DFT-r2SCAN predicts that the calcium actinium platinum germanide CaAcPtGe (Amm2) has a magnetization M of 0.0 Bohr magnetons per atom.

r2SCAN+rVV10 predicts that the lanthanum iridium boride LaIr3B2 (P6/mmm) has a ρ of 14.82 g/cm^3, an E_hull (compound itself excluded from the hull) of 24 meV per atom, a cohesive energy per atom of 7.31 eV per atom and a total density of states (TDOS) at EF of 0.31 per eV per atom.

DFT-r2SCAN gives alpha-sodium thioantimonate a magnetization M of 0.0 Bohr magnetons per atom.

VASP (PBE, initial state) gives NC–Si–CH2–Si–F dimers a shift of the nitrogen 1s core level of -0.93 eV and a shift in 2p binding energy of the Si atom on the right of 0.43 eV.

DFT-r2SCAN predicts that Rh2PdPt (R3m) has a ρ of 14.58 g/cm^3, an E_hull (compound itself excluded from the hull) of 51 meV per atom, a cohesive energy per atom of 5.14 eV per atom and a total density of states (TDOS) at EF of 1.64 per eV per atom.

DFT-PBE predicts that AlB2-type uranium disilicide has a maximum on-site magnetic moment of 1.70 μB, a μ0M of 0.00 T, a Fermi-level spin polarization magnitude of 0.0 % and a magnetic energy difference ΔE = E_other − EFM (lowest-energy other order) of -11 meV per magnetic atom.

DD-r2SCANH with spin-orbit coupling predicts that the lithium strontium tin sulfide Li2SrSnS4 (I-42m) has a calculated band-gap energy of 4.4 eV. Experiment gives it a band gap of 3.1 eV (powder, optical absorption edge).

r2SCAN (on a learned potential's structures, which DFT didn't relax again where its forces were small, with any size correction from that potential's own relaxations) predicts that Li5HO2 (Imm2) (ion: Li, by: vacancy, directions: 3) has a 3D percolation barrier for vacancy-mediated Li migration of 0.30 eV.

DFT-r2SCAN predicts that the erbium iron silicide Er2FeSi2 (C2/m) has a V/N of 19 A^3/atom. In experiments on it, the volume is 18.53 Å³/atom (diffraction).

r2SCAN+rVV10 gives the sodium thorium telluride Na2ThTe3 (C2/m) a ΔEf of -1.4 eV per atom.

optB86b-vdW gives the thallium gallium sulfide Tl3GaS3 (C2/c) a magnetization M of 0.0 Bohr magnetons per atom.

DFT-r2SCAN predicts that As in Si(001) at −4% strain under Al at Δμ = −0.33 eV has a surface energy (E_surf) of 1.34 J m-2, a clearing chemical potential of -0.526 eV, a distance from a phase boundary of 0.20 eV and a segregation energy E_seg of -1.53 eV.

DFT-r2SCAN predicts that post-perovskite NaZnF3 (Cmcm) has a magnetization M of 0.0 Bohr magnetons per atom.

DFT-r2SCAN gives the Ti-Nb-Sn compound Ti4NbSn3 (P-31m) a calculated band-gap energy of 0.0 eV.

r2SCAN+rVV10 gives boron dihydride (I4_1) a magnetization M of 0.0 Bohr magnetons per atom.

DFT-PBE gives the (110) face of Sc-Ru compound Sc2Ru (I4/mcm) a vacuum work function of 2.9 eV.